Task: estimate the DFT-r2SCAN result for Mg4Hf3ZrRh4Ga4 in P-43m (remark: doubtful: the k-mesh, or the interpolation on it, may be too coarse).
Answer: spectral reflectance at 589 nm 40.48 %, optical constant n at 589 nm 2.833 and extinction coefficient at 589 nm 2.085

Task: estimate the SCAN result for Au3Ga2Pd3Sr2 in No. 12.
Answer: spectral reflectance at 589 nm 63.11 %, optical constant n at 589 nm 1.984, optical constant n at 193 nm 1.188 and extinction coefficient at 193 nm 1.255

Task: estimate the r2SCAN+D3(BJ) result for AgCl4 in No. 12.
Answer: spectral reflectance at 589 nm 11.33 %, optical constant n at 589 nm 1.443, extinction coefficient at 589 nm 0.736, optical constant n at 193 nm 2.002 and extinction coefficient at 193 nm 0.097

Q: What does DFT-PBEsol give for Ti2VSi2 in P4/mbm?
A: The spectral reflectance at 589 nm is 52.27 %, the optical constant n at 589 nm is 3.488, the optical constant n at 193 nm is 1.925 and the extinction coefficient at 193 nm is 2.331.

Task: estimate the DFT-PBEsol result for Au4HfZn3 in No. 65.
Answer: spectral reflectance at 589 nm 68.39 %, optical constant n at 589 nm 2.013, extinction coefficient at 589 nm 4.049, optical constant n at 193 nm 1.248 and extinction coefficient at 193 nm 1.719

Task: estimate the DFT-r2SCAN result for PdAuCu2Sn2 in Imma (remark: doubtful: two programs disagree under PBEsol).
Answer: spectral reflectance at 589 nm 67.40 %, extinction coefficient at 589 nm 3.737 and optical constant n at 193 nm 1.080

Q: What does DFT-r2SCAN give for BaS5SnSr3 in No. 8 (remark: doubtful)?
A: The spectral reflectance at 589 nm is 28.24 %, the optical constant n at 589 nm is 1.875 and the extinction coefficient at 589 nm is 1.478.

Task: estimate the v2-sregTM result for Al8CoNiRh6 in No. 139.
Answer: spectral reflectance at 589 nm 46.37 %, extinction coefficient at 589 nm 2.536, optical constant n at 193 nm 2.184 and extinction coefficient at 193 nm 1.781

Task: estimate the DFT-r2SCAN result for Co3GeNi3Si5 in No. 25.
Answer: spectral reflectance at 589 nm 48.38 %, optical constant n at 589 nm 3.559, extinction coefficient at 589 nm 2.607, optical constant n at 193 nm 1.978 and extinction coefficient at 193 nm 2.737

Task: estimate the DFT-PBEsol result for AlPd2S3 in No. 8.
Answer: spectral reflectance at 589 nm 46.08 %, optical constant n at 589 nm 2.609, extinction coefficient at 589 nm 2.515, optical constant n at 193 nm 2.282 and extinction coefficient at 193 nm 1.681

Q: What does DFT-PBEsol give for MoNbPt4 in No. 47?
A: The spectral reflectance at 589 nm is 58.89 %, the optical constant n at 589 nm is 4.582, the extinction coefficient at 589 nm is 3.664, the optical constant n at 193 nm is 1.347 and the extinction coefficient at 193 nm is 2.247.

Q: What does LAK give for Ca incorporated on the Ag sublattice (Ca_{Ag}) in AgAlS2 in No. 156 (25% Ca)?
A: The spectral reflectance at 589 nm is 16.97 %, the optical constant n at 589 nm is 2.393, the extinction coefficient at 589 nm is 0.126, the optical constant n at 193 nm is 2.745 and the extinction coefficient at 193 nm is 1.621.

Task: estimate the DFT-r2SCAN result for Sr4IrS6 in R-3c.
Answer: spectral reflectance at 589 nm 20.49 %, optical constant n at 589 nm 2.651, extinction coefficient at 589 nm 0.091, optical constant n at 193 nm 2.026 and extinction coefficient at 193 nm 1.314

Task: estimate the DFT-r2SCAN result for SnSTe in Pmc21.
Answer: spectral reflectance at 589 nm 34.93 %, optical constant n at 589 nm 3.505, extinction coefficient at 589 nm 1.119, optical constant n at 193 nm 1.458 and extinction coefficient at 193 nm 2.467

Q: What does MVS give for Nb3S11SeTa in No. 6?
A: The spectral reflectance at 589 nm is 39.08 %, the optical constant n at 589 nm is 4.114, the extinction coefficient at 589 nm is 0.926, the optical constant n at 193 nm is 1.828 and the extinction coefficient at 193 nm is 2.246.

Task: estimate the TM result for corundum-type O3V2.
Answer: spectral reflectance at 589 nm 14.89 %, optical constant n at 589 nm 1.992, extinction coefficient at 589 nm 0.640, optical constant n at 193 nm 2.524 and extinction coefficient at 193 nm 1.178

Q: What does DFT-PBEsol give for Ta incorporated on the W sublattice (Ta_{W}) (site 1 of 2) in Mn3O6W in No. 148 (1 in 4) (remark: not the ground state; doubtful: two programs disagree under PBEsol)?
A: The spectral reflectance at 589 nm is 15.29 %, the extinction coefficient at 589 nm is 0.641 and the extinction coefficient at 193 nm is 1.347.

Task: estimate the DFT-PBEsol result for MgCd2Y3PtCu2 in Amm2.
Answer: spectral reflectance at 589 nm 58.58 %, optical constant n at 589 nm 2.184, extinction coefficient at 589 nm 3.310, optical constant n at 193 nm 1.093 and extinction coefficient at 193 nm 1.743

Q: What does DFT-r2SCAN give for galena (PbS) in Fm-3m?
A: The spectral reflectance at 589 nm is 44.01 %, the optical constant n at 589 nm is 4.861, the extinction coefficient at 589 nm is 0.616, the optical constant n at 193 nm is 0.917 and the extinction coefficient at 193 nm is 1.525.
Experimentally, it has a refractive index of 3.91 (average index).

Task: estimate the DFT-PBEsol result for Ga2In3MgO8 in No. 44.
Answer: spectral reflectance at 589 nm 3.777 %, optical constant n at 589 nm 1.377, extinction coefficient at 589 nm 0.273, optical constant n at 193 nm 2.291 and extinction coefficient at 193 nm 0.735

Q: What does DFT-PBEsol give for In2Ag12AlGa in I4/mmm?
A: The spectral reflectance at 589 nm is 82.06 %, the optical constant n at 589 nm is 0.954 and the extinction coefficient at 193 nm is 1.574.

Q: What does DFT-r2SCAN give for ζ′-Au5Sn?
A: The spectral reflectance at 589 nm is 71.99 %, the optical constant n at 589 nm is 1.707, the extinction coefficient at 589 nm is 4.129 and the extinction coefficient at 193 nm is 1.685.

Task: estimate the DFT-r2SCAN result for O incorporated on the N sublattice (O_{N}) (next to 3 In and 1 Sc) in AlIn3N6Sc2 in No. 157 (16.7% O).
Answer: spectral reflectance at 589 nm 12.97 %, optical constant n at 589 nm 2.071, optical constant n at 193 nm 2.118 and extinction coefficient at 193 nm 1.654

Q: What does DFT-PBEsol give for V12Cr2FeRu in I4/mmm?
A: The spectral reflectance at 589 nm is 63.03 %.

Task: estimate the DFT-PBEsol result for Ag4AuSn in No. 12.
Answer: spectral reflectance at 589 nm 74.06 %, optical constant n at 589 nm 1.470, extinction coefficient at 589 nm 4.071, optical constant n at 193 nm 1.200 and extinction coefficient at 193 nm 1.517

Q: What does DFT (LDA) give for a Co substitutional (Co_{C}) (site 1 of 2) in graphite (C) in No. 194 (6.25% Co)?
A: The spectral reflectance at 589 nm is 22.29 %, the optical constant n at 589 nm is 1.934, the extinction coefficient at 589 nm is 1.160, the optical constant n at 193 nm is 0.846 and the extinction coefficient at 193 nm is 0.827.

Task: estimate the G0W0+BSE result for Al2GaN3 in No. 9.
Answer: spectral reflectance at 589 nm 13.78 % and optical constant n at 589 nm 2.181
As measured, Al2GaN3 (alloy, P63mc) has a refractive index of 2.176 (film, in the basal plane, prism coupling at 632.8 nm).

Q: What does DFT-r2SCAN give for Al2GaHf in No. 22?
A: The spectral reflectance at 589 nm is 47.35 %, the optical constant n at 589 nm is 4.536, the optical constant n at 193 nm is 1.121 and the extinction coefficient at 193 nm is 2.761.

Q: What does DFT-PBEsol give for In3O6V in No. 146?
A: The spectral reflectance at 589 nm is 13.37 %, the optical constant n at 589 nm is 2.126, the extinction coefficient at 589 nm is 0.210, the optical constant n at 193 nm is 1.904 and the extinction coefficient at 193 nm is 1.250.

Task: estimate the DFT-PBEsol result for TiMo3Ge8 in Pm.
Answer: spectral reflectance at 589 nm 47.98 %, optical constant n at 589 nm 4.741, extinction coefficient at 589 nm 1.868, optical constant n at 193 nm 1.586 and extinction coefficient at 193 nm 3.143

Task: estimate the DFT-PBEsol result for Ag2Cu3Rh4 in No. 44.
Answer: spectral reflectance at 589 nm 68.15 %, optical constant n at 589 nm 2.755, extinction coefficient at 589 nm 4.528, optical constant n at 193 nm 0.975 and extinction coefficient at 193 nm 1.714

Task: estimate the DFT-PBEsol result for B6Hf2Sc in No. 162.
Answer: spectral reflectance at 589 nm 44.27 %, optical constant n at 589 nm 3.973, extinction coefficient at 589 nm 1.946, optical constant n at 193 nm 1.924 and extinction coefficient at 193 nm 1.774